First-principles data

With MACE-MPA-0+D3(BJ) (machine-learned potential), we obtain for HfZr2TiO8 (I-4) a formation energy of -3.53 eV/atom.
With WC, we obtain for Ga1 Se4 Ta4 Te4 (#216) (remark: doubtful: the average over energy may be far from the value at the Fermi level itself, and can even change the other way) a density of states within about 0.4 eV of the Fermi level of 0.593 states/eV per atom.
With PBEsol, we obtain for Se3 W1 (#14) a mean distance from the Se site to its first shell of neighbours of 2.670 Å.
Calculations on ordered Sn₀.₂₅Si₀.₇₅C (#215) (+0.8% uniaxial deformation along [111]) with LDA yield a lowest optical phonon at the zone centre (negative if imaginary) of 221.5 cm⁻¹, a mean electronic relative permittivity of 7.859 and a long-wavelength refractive index (mean over directions) of 2.803.
Calculations on ordered Ga₀.₂₅Al₀.₇₅N (#215) ((001)-plane biaxial strain: -1%) with HSE06@PBE yield a theoretical smallest direct gap of 4.618 eV. Measurements on Ga0.25Al0.75N (alloy, P63mc) find a band gap of 5.2 eV (film, doped, 295 K, photoluminescence).
Calculations on ordered AlTe₀.₂₅Se₀.₃₇₅S₀.₃₇₅ (#156) with revPBE+D3(BJ) yield a volume of 23.9 Å³/atom.
Calculations on Ag11 Cu1 Sn4 (#38) (+2.4% equibiaxial strain in (001), other strain components zero) with PBE yield a density of states within about 0.4 eV of the Fermi level of 0.284 states/eV per atom, an energy relative to the unstrained cell of 10.41 meV/atom and a mean in-plane stress, positive in tension of 3.474 GPa.
With rVV10, we obtain for Bi1 O6 Sn2 Ta1 (#25) a formation energy of -1.83 eV/atom.
Calculations on S8 Sn3 Zr1 (#166) ((0001)-plane biaxial strain: +1.5%) with PET-OMAD-S+D3(BJ) (machine-learned potential) yield an energy relative to the unstrained cell of 3.070 meV/atom and a mean in-plane stress, positive in tension of 1.463 GPa.
With PBE, we obtain for Cd6 S3 Se2 Te1 (#8) ((001)-plane biaxial strain: -1%) (remark: doubtful) a hole mass (harmonic mean over directions) of 0.254 m_e.
With PBEsol, we obtain for γ-MoNi₃ (sheared by +1.5% between the [010] and [001] axes) a mean distance to the nearest neighbour of 2.475 Å, a shortest distance from Ni to its first shell of neighbours of 2.468 Å and a longest distance from Ni to its first shell of neighbours of 2.566 Å.
With PET-OMAD-S (machine-learned potential), we obtain for ordered CdSe₀.₈₇₅Te₀.₁₂₅ (#12) (remark: without LO-TO splitting) a highest zone-center phonon frequency of 158 cm-1.